{"compound": "skippenite (Bi2Se2Te)", "space_group": "R-3m", "system": "two-dimensional crystal, 2 layers thick", "method": "GLLB-SC", "theoretical band-gap energy [eV]": 1.60, "measured": "bulk Bi2Se2Te (alloy, R-3m): band gap = 0.25 eV (ARPES at 10-80 K)"}